Computed values

PBE+D4 predicts that bcc K has an elastic tensor component C44 of 3.03 GPa and a ν_H of 0.399. Measurements on it find a C44 of 1.88 GPa (single crystal) and a Poisson's ratio of 0.35 (bcc, polycrystal, derived from measured elastic moduli).

SevenNet-0 (machine-learned potential) predicts that tetragonal BaLaCu2O6 [P4/mmm, #123] has an elastic tensor component C44 of 58.57 GPa.

PBEsol predicts that cubic LiPb2ReO6 [Fm-3m, #225] has an elastic tensor component C44 of 54.72 GPa, a ν_H of 0.328, a polycrystalline longitudinal elastic wave velocity v_l of 4.123 km/s, a polycrystalline transverse sound velocity of 2.084 km/s and a Θ_D (elastic) of 301.9 K.

PET-OMat-S (machine-learned potential) predicts that Ga8N5P3 [P3m1] has an elastic tensor component C44 of 58.06 GPa, a ν_H of 0.257, a calculated Vickers hardness (empirical relation) of 9.596 GPa, a polycrystalline longitudinal elastic wave velocity v_l of 6.206 km/s, a polycrystalline transverse sound velocity of 3.550 km/s and a Θ_D (elastic) of 477.9 K.